formula  space group  system  theory  calculated band gap [eV]  expt.
rock-salt NaF  Fm-3m  ε_biax = -2% in the (001) plane  DFT-PBE  6.17  unstrained NaF (Fm-3m): optical gap = 10.71 eV
WNb2TaO8  P-1  -  DFT (r2SCAN)  0.00  -